First-principles data

SnNbVS6 [Cm], sheet, 1 layer | LDA | density of states within about 0.2 eV of the Fermi level: 0.544 states/eV per atom | spin polarisation near the Fermi level: 7.62 % | largest spin moment on one atom: 0.407 μB
(11-20) EuZn2PAs surface [P3m1, #156], 4.1 Å slab | SevenNet-l3i5 (machine-learned potential) | surface energy: 0.56 J/m²
Hf7TaC5 [Cm, #8] | r2SCAN (remark: doubtful: it includes the strain energy of another functional's geometry) | energy of mixing from Hf8C5 and Ta8C5 in the R-3m structure: -9.424 meV/atom
YAl5N6 [P2/m, #10] | PBEsol | mean electron effective mass: 0.42 electron masses
BaPb3 [R-3m], (0001) surface, 5.7 Å film | LDA | surface energy: 0.46 J/m²
magnesium metagermanate ilmenite | HSE06@PBE | theoretical band gap: 5.74 eV [lab value: MgGeO3 (Pbca): optical gap = 5.68 eV (polycrystal, 295 K, diffuse reflectance)]
Zr3O [R-3c, #167], neutral zirconium vacancy defect, calculated in a cell of 32 atoms | PBE | density of states within about 0.4 eV of the Fermi level: 0.721 states/eV per atom
cesium strontium bromide [Pnma, #62] | PBEsol | lattice constant a: 8.407 Å | lattice constant b: 11.65 Å | lattice constant c: 8.083 Å | density: 3.861 g/cm³ | mean distance to the nearest neighbour: 3.119 Å | shortest distance between two atoms: 2.992 Å
Ca4SiI3Br [P-43m, #215] | LDA | density: 3.172 g/cm³ | mean distance to the nearest neighbour: 2.965 Å | lattice constant a: 6.978 Å | mean distance from Br to its 4 nearest neighbours: 3.194 Å | mean distance from I to its 4 nearest neighbours: 3.083 Å
(11-20) HgZnSe2 surface [R3m, #160], 8.3 Å slab | HSE06 | theoretical band gap: 1.93 eV
Zn2PI [R3m], sheet, 2 layers | r2SCAN+D3(BJ) | theoretical band gap: 1.45 eV
1T-cobalt ditelluride | vdW-DF-C09 | formation energy: -0.10 eV per atom [lab value: CoTe2 (Pnnm): formation enthalpy = -19.5 kcal/mol (measured at 603-723 K, corrected to 298 K with estimated heat capacity change, emf cell)]
Co2CuAg [P-6m2] | EAM (force field) | bulk modulus: 142 GPa
CaCu5-type LaNi5 [P6/mmm] | PBEsol | lattice constant a: 4.913 Å | lattice constant c: 3.921 Å | density: 8.760 g/cm³ | mean distance to the nearest neighbour: 2.489 Å | mean distance from Ni to its 6 nearest neighbours: 2.427 Å [lab value: a = 5.016, c = 3.982 Å (CaCu5 type), density = 8.3 g/cm³ (298 K, as-cast)]
Ba2CaMoO6 [I4/m, #87], substitutional lanthanum impurity at the barium site, substituted fraction x = 1/6 | HSE06+D3(BJ)-ATM | theoretical widest gap near the Fermi level: 2.458 eV | theoretical gap between filled and empty levels: 0.444 eV | net spin moment of the cell: 1 μB | largest spin moment on one atom: 0.480 μB
(110) CuZnO2 surface [Pmma, #51], 7.9 Å slab | r2SCAN+D3(BJ)-ATM | ionization potential: 4.68 eV
zirconium(IV) oxide [P42/nmc, #137] | PBEsol | lattice constant a: 3.587 Å | lattice constant c: 5.176 Å | density: 6.145 g/cm³ | mean distance to the nearest neighbour: 2.077 Å | shortest distance between two atoms: 2.077 Å [lab value: a = 3.599, c = 5.159 Å (powder X-ray diffraction), density = 6.1 g/cm³ (tetragonal)]
SnGeSeTe [R3m, #160], substitutional antimony impurity at the tellurium site, substituted fraction x = 1/7 | MACE-MPA-0 (machine-learned potential) | substitution energy: 0.74 eV
Au2InGa2 [P63/mmc, #194], substitutional cadmium impurity at the indium site, substituted fraction x = 1/6 | PBE+D3 | density of states within about 0.4 eV of the Fermi level: 0.340 states/eV per atom
GeSiO4 [P-421m, #113], substitutional nitrogen impurity at the oxygen site (next to 2 Ge and 1 Si), 12.5% N doping | PBEsol (remark: doubtful) | largest spin moment on one atom: 0.529 μB
(11-20) Au6Cu surface [R-3m, #166], 7.3 Å slab | PBE | surface energy: 0.97 J/m²
AgI [F-43m], Co substituting for Ag, 1 in 16 | r2SCAN+rVV10 (remark: doubtful: the moment doesn't fit the electron count, so bands are partly filled on this k-mesh) | net spin moment of the cell: 2.25 μB | largest spin moment on one atom: 2.066 μB
Ba2ZrTiO6 [Amm2, #38] | PBEsol | volume: 13.8 Å³ per atom
GaAl4P5 [Cm, #8], neutral aluminum vacancy defect (site 3 of 4), calculated in a cell of 30 atoms | PBE (remark: doubtful: the moment doesn't fit the electron count, so bands are partly filled on this k-mesh) | net spin moment of the cell: 0.750 μB | largest spin moment on one atom: 0.231 μB
(11-20) α-germanium(II) telluride surface, 22.9 Å slab | PET-MAD-S 1.6 (machine-learned potential) | surface energy: 0.37 J/m²
CsHClF [Ima2, #46], substitutional selenium impurity at the chlorine site, substituted fraction x = 1/8 | PBEsol (remark: doubtful) | largest spin moment on one atom: 0.211 μB
Al4PN2As [Amm2, #38] | PBE | formation energy: -0.62 eV per atom
RuIrPtNiAl4 [Pmmm] | PET-OMat-S (machine-learned potential) | bulk modulus: 191 GPa
FeNiSi4 [R-3m] | PBE | density of states within about 0.2 eV of the Fermi level: 0.431 states/eV per atom
ZrN [P-3m1], O substituting for N, 1 in 18 | PBEsol | lattice constant a: 3.157 Å | lattice constant c: 5.675 Å | mean distance from the doped site to its 6 nearest neighbours: 2.348 Å | change in volume per atom: -0.119 %
Sn2Si5Ge [P3m1, #156] | GFN1-xTB (tight binding) | transverse speed of sound in a polycrystal: 2.709 km/s | elastic Debye temperature: 309.9 K
CdHfAs2O8 [I-4m2, #119] | MACE-MPA-0 (machine-learned potential) | shear modulus (Hill average): 49.22 GPa | Young's modulus (Hill average): 131.6 GPa | elastic constant C11: 204.4 GPa | elastic constant C12: 52.02 GPa | elastic constant C13: 109.1 GPa | elastic constant C33: 336.6 GPa